Simulation summary

At the HSE06 level, strontium disulfide (SrS$_{2}$) [I4/mcm, no. 140] shows a calculated band gap of 2.3 eV. Experiment gives SrS2 (C2/c) a band gap of 2.47 eV (nanostructure, diffuse reflectance).

According to PBE, Ag$_{4}$Mg$_{3}$Sn [Im$\bar{3}$m, no. 229] has a calculated band gap of 0.0 eV.

At the HSE06 level, SrMg2As2 [P-3m1] shows a calculated band gap of 1.9 eV.

At the HSE06 level, B$_{3}$Na$_{2}$Si [R$\bar{3}$m, no. 166] shows a calculated band gap of 1.6 eV.

According to HSE06, Al$_{2}$SnTe$_{4}$ [I4, no. 79] has a calculated band gap of 1.7 eV.

According to r2SCAN, antiperovskite InNNi$_{3}$ has a calculated band gap of 0.0 eV.

According to r2SCANh, SrLu2Al2O7 [I4/mmm] has a calculated band gap of 5.7 eV.

According to HSE06, RuTeSe [Pmn21] has a calculated band gap of 1.3 eV.

According to HSE06, TlHgBr3 [Pnma] has a calculated band gap of 2.9 eV.

At the HSE06 level, MgF2 [I4/m] shows a calculated band gap of 9.3 eV. In experiments on MgF2 (P42/mnm), the band gap is 12.4 eV (reflectance).

At the HSE06 level, LaLi$_{6}$Sb$_{3}$ [R$\bar{3}$m, no. 166] shows a calculated band gap of 0.5 eV.

At the r2SCANh level, potassium yttrium carbonate (KY(CO$_{3}$)$_{2}$) [P$\bar{6}$, no. 174] shows a calculated band gap of 5.5 eV.

At the HSE06+D3 level, GePt$_{2}$S$_{6}$ [P$\bar{3}$1m, no. 162] shows a calculated band gap of 1.4 eV.

According to r2SCAN+U, F$_{4}$KMo [P4/mmm, no. 123] has a calculated band gap of 3.8 eV.

At the HSE06+D3 level, PdPt$_{2}$S$_{6}$ [P$\bar{3}$1m, no. 162] shows a calculated band gap of 0.0 eV.

According to HSE06, CaNNa [F$\bar{4}$3m, no. 216] has a calculated band gap of 2.2 eV.